First-principles data

Ga8Te3Se3S2 (Pm)
functional: SevenNet-l3i5+D3(BJ) (machine-learned potential)
Voigt–Reuss–Hill shear modulus: 10.87 GPa
Young's modulus (Voigt–Reuss–Hill average): 28.42 GPa

Ge5Si7 (P3m1)
functional: DFT-PBE
Voigt–Reuss–Hill shear modulus: 54.36 GPa
Young's modulus (Voigt–Reuss–Hill average): 131.8 GPa
elastic stiffness constant C11: 156.9 GPa
elastic stiffness constant C12: 46.21 GPa
elastic stiffness constant C13: 24.77 GPa

CdZnTe₂ (P4̄m2, #115)
functional: DFT-PBE
Voigt–Reuss–Hill shear modulus: 17.08 GPa
Young's modulus (Voigt–Reuss–Hill average): 44.68 GPa
elastic stiffness constant C11: 65.52 GPa
elastic stiffness constant C12: 19.06 GPa
elastic stiffness constant C13: 31.61 GPa

FeRu (R3̄m, #166)
functional: PET-OMat-S (machine-learned potential)
remark: not the ground state
Voigt–Reuss–Hill shear modulus: 97.15 GPa
Young's modulus (Voigt–Reuss–Hill average): 232.7 GPa
relative total energy (P4/nmm phase taken as zero): 64.56 meV/atom
Poisson's ratio (Voigt–Reuss–Hill average): 0.197
isotropic aggregate VP: 5.048 km/s
polycrystalline shear wave velocity: 3.100 km/s

Cs₂TiWCl₆ (P3̄m1, #164)
functional: PET-MAD-S 1.6 (machine-learned potential)
Voigt–Reuss–Hill shear modulus: 14.09 GPa
Young's modulus (Voigt–Reuss–Hill average): 35.15 GPa
elastic stiffness constant C11: 28.94 GPa
elastic stiffness constant C12: 11.54 GPa
elastic stiffness constant C13: 19.63 GPa
elastic stiffness constant C33: 75.24 GPa

Mn₃Fe₃Pb₂ (P6̄m2, #187)
functional: PET-OMat-S (machine-learned potential)
Voigt–Reuss–Hill shear modulus: 40.10 GPa
Young's modulus (Voigt–Reuss–Hill average): 98.22 GPa
elastic stiffness constant C11: 105.0 GPa
elastic stiffness constant C12: 34.62 GPa
elastic stiffness constant C13: 31.09 GPa
elastic stiffness constant C33: 133.6 GPa

KSrZrNbO₆ (P4₂/mmc, #131)
functional: MACE-MPA-0 (machine-learned potential)
Voigt–Reuss–Hill shear modulus: 88.79 GPa
Young's modulus (Voigt–Reuss–Hill average): 223.3 GPa
highest zone-center phonon frequency of the computed cell: 824.6 1/cm
energy per atom referenced to the F4̄3m atomic arrangement: 10.68 meV/atom
Poisson's ratio (Voigt–Reuss–Hill average): 0.257
isotropic aggregate VP: 7.533 km/s

Ge2SSe (R-3m)
functional: PET-OMAD-S (machine-learned potential)
Voigt–Reuss–Hill shear modulus: 35.05 GPa
Young's modulus (Voigt–Reuss–Hill average): 89.29 GPa
elastic stiffness constant C11: 110.7 GPa
elastic stiffness constant C12: 33.73 GPa
elastic stiffness constant C13: 53.14 GPa
elastic stiffness constant C33: 91.09 GPa

cubic scandium mononitride
functional: MACE-MPA-0 (machine-learned potential)
Voigt–Reuss–Hill shear modulus: 163.7 GPa
Young's modulus (Voigt–Reuss–Hill average): 381.8 GPa
elastic stiffness constant C11: 384.2 GPa
elastic stiffness constant C12: 94.14 GPa
elastic stiffness constant C44: 177.4 GPa
Poisson's ratio (Voigt–Reuss–Hill average): 0.167

In₂NAs (P4̄m2, #115), with the lattice vectors of In₂NP
functional: DFT-PBEsol
Voigt–Reuss–Hill shear modulus: 22.38 GPa
Young's modulus (Voigt–Reuss–Hill average): 62.72 GPa
elastic stiffness constant C11: 142.2 GPa
elastic stiffness constant C12: 87.28 GPa
elastic stiffness constant C13: 94.35 GPa
elastic stiffness constant C33: 121.7 GPa

In2Ga2AlSb5 (Imm2)
functional: DFT-PBE
remark: doubtful
Voigt–Reuss–Hill shear modulus: 23.52 GPa
Young's modulus (Voigt–Reuss–Hill average): 59.44 GPa
Poisson's ratio (Voigt–Reuss–Hill average): 0.264
Vickers hardness (empirical model): 3.552 GPa
isotropic aggregate VP: 3.779 km/s
polycrystalline shear wave velocity: 2.142 km/s

Li6CoAs2 (P-62m)
functional: PET-OMat-S (machine-learned potential)
Voigt–Reuss–Hill shear modulus: 16.73 GPa
Young's modulus (Voigt–Reuss–Hill average): 44.01 GPa
elastic stiffness constant C11: 84.67 GPa
elastic stiffness constant C12: 28.38 GPa
elastic stiffness constant C13: 7.18 GPa
elastic stiffness constant C33: 102.8 GPa

InAlN2 (P3m1)
functional: PET-MAD-S 1.6 (machine-learned potential)
Voigt–Reuss–Hill shear modulus: 83.58 GPa
Young's modulus (Voigt–Reuss–Hill average): 215.6 GPa
elastic stiffness constant C11: 284.6 GPa
elastic stiffness constant C12: 116.2 GPa
elastic stiffness constant C13: 96.58 GPa
elastic stiffness constant C33: 354.7 GPa

cubic AlBiO₃
functional: revPBE
Voigt–Reuss–Hill shear modulus: 109.6 GPa
Young's modulus (Voigt–Reuss–Hill average): 272.9 GPa
elastic stiffness constant C11: 291.9 GPa
elastic stiffness constant C12: 121.9 GPa
elastic stiffness constant C44: 129.9 GPa

BaCr2SnO6 (P4/mmm)
functional: PET-OMat-S (machine-learned potential)
Voigt–Reuss–Hill shear modulus: 72.54 GPa
Young's modulus (Voigt–Reuss–Hill average): 187.4 GPa
elastic stiffness constant C11: 219.4 GPa
elastic stiffness constant C12: 114.4 GPa
elastic stiffness constant C13: 99.22 GPa
elastic stiffness constant C33: 289.0 GPa

rocksalt lanthanum phosphide
functional: DFT-PBEsol
Voigt–Reuss–Hill shear modulus: 46.58 GPa
Young's modulus (Voigt–Reuss–Hill average): 116.5 GPa
elastic stiffness constant C11: 181.3 GPa
elastic stiffness constant C12: 26.41 GPa
elastic stiffness constant C44: 32.71 GPa

InAl₂As₂P (P3m1, #156)
functional: DFT-r2SCAN
Voigt–Reuss–Hill shear modulus: 40.59 GPa
Young's modulus (Voigt–Reuss–Hill average): 102.8 GPa
elastic stiffness constant C11: 135.1 GPa
elastic stiffness constant C12: 46.29 GPa
elastic stiffness constant C13: 37.62 GPa

Fe₄Co₃Ni (Im3̄m, #229)
functional: PET-OMat-S (machine-learned potential)
Voigt–Reuss–Hill shear modulus: 43.37 GPa
Young's modulus (Voigt–Reuss–Hill average): 119.7 GPa
elastic stiffness constant C11: 175.3 GPa
elastic stiffness constant C12: 163.1 GPa
elastic stiffness constant C44: 116.8 GPa

cubic perovskite BTO
functional: optB88-vdW
Voigt–Reuss–Hill shear modulus: 111.3 GPa
Young's modulus (Voigt–Reuss–Hill average): 274.0 GPa
elastic stiffness constant C11: 295.3 GPa
elastic stiffness constant C12: 106.4 GPa
elastic stiffness constant C44: 124.3 GPa
expt.: Young's modulus = 120 GPa (cubic, ceramic, above Tc), C11 = 214 GPa (cubic), C12 = 140 GPa (cubic), C44 = 108 GPa (cubic, single crystal, paraelectric phase); BaTiO3 (P4mm): shear modulus = 37 GPa (298 K)

TiVO4 (Pc)
functional: PET-OMat-S (machine-learned potential)
Voigt–Reuss–Hill shear modulus: 94.82 GPa
Young's modulus (Voigt–Reuss–Hill average): 240.2 GPa

WMo₃Si₈ (C2/m, #12)
functional: SevenNet-l3i5 (machine-learned potential)
Voigt–Reuss–Hill shear modulus: 94.90 GPa
Young's modulus (Voigt–Reuss–Hill average): 246.8 GPa
Poisson's ratio (Voigt–Reuss–Hill average): 0.301
isotropic aggregate VP: 6.861 km/s
polycrystalline shear wave velocity: 3.663 km/s
elastic-constant Debye temperature TD: 510.1 K

marcasite ruthenium diphosphide
functional: DFT-PBEsol
Voigt–Reuss–Hill shear modulus: 147.7 GPa
Young's modulus (Voigt–Reuss–Hill average): 358.4 GPa
Poisson's ratio (Voigt–Reuss–Hill average): 0.213
isotropic aggregate VP: 8.010 km/s
polycrystalline shear wave velocity: 4.835 km/s

RbSrI₃ (Pnma, #62)
functional: PET-OMAD-S+D3(BJ) (machine-learned potential)
remark: doubtful: it relaxed to a cell whose proportions differ from the given one's by over 8%
Voigt–Reuss–Hill shear modulus: 6.93 GPa
Young's modulus (Voigt–Reuss–Hill average): 18.10 GPa
Poisson's ratio (Voigt–Reuss–Hill average): 0.306
isotropic aggregate VP: 2.295 km/s
polycrystalline shear wave velocity: 1.214 km/s
elastic-constant Debye temperature TD: 119.0 K

NiFe5Pt2 (Cmmm)
functional: MACE-MPA-0 (machine-learned potential)
Voigt–Reuss–Hill shear modulus: 64.95 GPa
Young's modulus (Voigt–Reuss–Hill average): 173.8 GPa
Poisson's ratio (Voigt–Reuss–Hill average): 0.338
isotropic aggregate VP: 4.771 km/s
polycrystalline shear wave velocity: 2.361 km/s
elastic-constant Debye temperature TD: 335.8 K

rutile-type ferrous fluoride
functional: DFT-PBEsol
Voigt–Reuss–Hill shear modulus: 28.90 GPa
Young's modulus (Voigt–Reuss–Hill average): 79.83 GPa
maximum local spin moment: 3.487 Bohr magnetons
Poisson's ratio (Voigt–Reuss–Hill average): 0.381
isotropic aggregate VP: 5.889 km/s
expt.: ordered moment = 4.05 μB (rutile, powder, for Fe, neutron diffraction)

Co₃Fe (Pm3̄m, #221), with the lattice vectors of Pt₃Fe
functional: SevenNet-l3i5 (machine-learned potential)
Voigt–Reuss–Hill shear modulus: 28.40 GPa
Young's modulus (Voigt–Reuss–Hill average): 76.96 GPa
elastic stiffness constant C11: 112.2 GPa
elastic stiffness constant C12: 76.39 GPa
elastic stiffness constant C44: 38.73 GPa
Poisson's ratio (Voigt–Reuss–Hill average): 0.355

ZnIn₂GeO₆ (P6̄m2, #187)
functional: MACE-MPA-0 (machine-learned potential)
Voigt–Reuss–Hill shear modulus: 40.01 GPa
Young's modulus (Voigt–Reuss–Hill average): 107.4 GPa
elastic stiffness constant C11: 213.4 GPa
elastic stiffness constant C12: 140.6 GPa
elastic stiffness constant C13: 91.96 GPa
elastic stiffness constant C33: 96.55 GPa

InNO₄ (P3₁21, #152)
functional: MACE-MPA-0 (machine-learned potential)
Voigt–Reuss–Hill shear modulus: 49.65 GPa
Young's modulus (Voigt–Reuss–Hill average): 128.3 GPa
elastic stiffness constant C11: 154.9 GPa
elastic stiffness constant C12: 61.58 GPa
elastic stiffness constant C13: 76.72 GPa
elastic stiffness constant C33: 192.9 GPa

Sr₃SnTiO₇ (I4mm, #107)
functional: rigid-ion Morse (force field)
Voigt–Reuss–Hill shear modulus: 67.75 GPa
Young's modulus (Voigt–Reuss–Hill average): 172.9 GPa
elastic stiffness constant C11: 225.6 GPa
elastic stiffness constant C12: 76.02 GPa
elastic stiffness constant C13: 83.28 GPa
elastic stiffness constant C33: 220.9 GPa

HfC (hafnium monocarbide) (Fm3̄m, #225), with the lattice vectors of HfN
functional: PET-OMat-S (machine-learned potential)
Voigt–Reuss–Hill shear modulus: 207.2 GPa
Young's modulus (Voigt–Reuss–Hill average): 509.5 GPa
elastic stiffness constant C11: 675.4 GPa
elastic stiffness constant C12: 133.0 GPa
elastic stiffness constant C44: 172.9 GPa
Poisson's ratio (Voigt–Reuss–Hill average): 0.229
expt.: unstrained HfC (B1 NaCl, Fm-3m): C11 = 500 GPa (298 K), C12 = 114 GPa (298 K), C44 = 180 GPa (298 K); unstrained HfC (Fm-3m): shear modulus = 179 GPa (ceramic, 298 K, self-bonded sintered compact), Young's modulus = 460 GPa, Poisson's ratio = 0.18 (298 K)

NiCu₂ (Fm3̄m, #225)
functional: MACE-MPA-0 (machine-learned potential)
Voigt–Reuss–Hill shear modulus: 6.54 GPa
Young's modulus (Voigt–Reuss–Hill average): 19.19 GPa
elastic stiffness constant C11: 106.8 GPa
elastic stiffness constant C12: 93.53 GPa
elastic stiffness constant C44: 6.49 GPa

Ca4SnAs (I4mm)
functional: MACE-MPA-0 (machine-learned potential)
Voigt–Reuss–Hill shear modulus: 21.59 GPa
Young's modulus (Voigt–Reuss–Hill average): 53.85 GPa
elastic stiffness constant C11: 49.69 GPa
elastic stiffness constant C12: 25.41 GPa
elastic stiffness constant C13: 21.75 GPa
elastic stiffness constant C33: 90.47 GPa